Calculated properties

compound	symmetry	case	expt.	method	remark	result
SnS (tin monosulfide)	P2₁/m	-	SnS (orthorhombic, Pnma): smallest direct gap 1.3 eV (bulk)	r²SCAN-L	-	calculated smallest direct gap 1.182 eV
K₇Au₅Sb₄O₁₆	P2	-	-	HSE06	-	calculated smallest direct gap 2.424 eV; hole mass (harmonic mean over directions) 2.087 m_e
Rb₃TaSe₄	I4̄3m	-	-	HSE06	-	calculated smallest direct gap 2.994 eV; hole mass (harmonic mean over directions) 1.243 m_e
AuCl₃ (gold(III) chloride)	P2₁/c	+0.5% (001) biaxial strain	-	GW (G0W0 from r²SCAN)	-	calculated smallest direct gap 3.723 eV
As₂S₂Se	R3m	+1% (0001) biaxial strain	-	DD-RSH-CAM	-	calculated smallest direct gap 1.042 eV
AgC2N3	Pnma	-3% biaxial strain in the (001) plane	-	SCAN	-	calculated smallest direct gap 3.862 eV
ordered Sc₂.₅Al₀.₅BN₄	P3m1	at a pressure of 3 GPa	-	MS-PBEl	-	calculated smallest direct gap 2.450 eV
AgZnNbO4	I-4	+1.5% biaxial strain in the (001) plane	-	DSH	-	calculated smallest direct gap 6.024 eV
SnZnSSe	P3m1	+2% biaxial strain in the (0001) plane	-	evGW0@r²SCAN	-	calculated smallest direct gap 1.607 eV
PbMgF₄	Cmcm	in the BaMgF₄ lattice	-	PBEsol	-	calculated smallest direct gap 4.974 eV
PbMg₂SeTe₂	Cm	in the PbCd₂SeTe₂ lattice	-	HSE06	-	calculated smallest direct gap 2.646 eV
cubic strontium hafnate	Pm3̄m	starting from the Pm-3m structure	SrHfO3 (Pnma): band gap 6.1 eV (film, spectroscopic ellipsometry)	HSE06@PBE	-	calculated smallest direct gap 5.865 eV
SbAs₇O₁₂	P1	-	-	HSE06+D3(BJ)	-	calculated smallest direct gap 3.826 eV
Zn2In2S5	R3m	-0.75% biaxial strain in the (11-20) plane	unstrained Zn2In2S5 (IIIa, R3m): band gap 2.65 eV (77 K, direct, E perpendicular to c, reflection)	LDA	-	calculated smallest direct gap 0.222 eV
SC16 gallium arsenide	-	-	GaAs (F-43m): band gap 1.42 eV (300 K, bulk)	PBE0	-	calculated smallest direct gap 0.696 eV
coesite (silica)	C2/c	-	SiO2 (P42/mnm): optical gap 8.75 eV (single crystal, 290 K, optical absorption threshold)	MGGAC	-	calculated smallest direct gap 7.149 eV
AgNbO₃ (silver niobate)	C2/m	-	AgNbO3 (Pbcm): band gap 2.8 eV (polycrystal, UV-vis absorption)	rev-vdW-DF2	-	calculated smallest direct gap 2.011 eV
SrCaPb4O10	P1	-	-	HSE06	-	calculated smallest direct gap 1.708 eV
AgBiTe2	R3m	-	AgBiTe2 (rocksalt (B1), Fm-3m): band gap 0.3 eV	HSE06	doubtful: it relaxed to a cell whose proportions differ from the given one's by over 8%	calculated smallest direct gap 1.609 eV
PbBi2Te2Se2	P2/m	+1.5% uniaxial strain along [100]	-	N12-SX	-	calculated smallest direct gap 0.865 eV
Sc₂LiAgSe₄	Ima2	-	-	r²SCANh	-	calculated smallest direct gap 1.555 eV
K2TiBr4I2	C2/m	-	-	HSE06	-	calculated smallest direct gap 2.473 eV
ordered In₀.₃₇₅Ga₀.₆₂₅As	R3m	at a pressure of 4 GPa	-	HSE06	-	calculated smallest direct gap 0.901 eV
CuAl₃P₂S₂	P4̄m2	in the CuAl₃P₂Se₂ lattice	-	ωB97X	-	calculated smallest direct gap 7.165 eV
Na₄Y₂ScInTe₈	C2/m	-	-	r2SCAN	doubtful: the gap is so narrow that the bands may be crossed or inverted	calculated smallest direct gap 0.016 eV
ordered LiIn₀.₅Al₀.₅Se₀.₇₅S₁.₂₅	P1	-	-	HSE06	-	calculated smallest direct gap 3.676 eV
alpha-silver gallium oxide	R3̄m	under uniaxial strain of +0.8% in the [0001] direction	unstrained AgGaO2 (β, Pna21): band gap 2.1 eV	PBEsol	-	calculated smallest direct gap 1.732 eV
SiBr₃ (hexabromodisilane)	R3̄	-	-	LDA	-	calculated smallest direct gap 3.973 eV
Ag2Al2S3Te	C2	-0.8% uniaxial strain along [001]	-	PBE0	-	calculated smallest direct gap 3.309 eV
ScCl₃ (scandium chloride)	P2₁/c	at a pressure of 8 GPa	-	evGW0@PBEsol	-	calculated smallest direct gap 5.477 eV
ordered Hf₀.₇₅Ti₀.₂₅SSe	P3̄m1	+0.5% (0001) biaxial strain	-	HSE06+D3(BJ)	-	calculated smallest direct gap 0.832 eV
Sr₂Ca₂Sb₂Se	I4/mmm	-	-	r2SCAN	-	calculated smallest direct gap 1.450 eV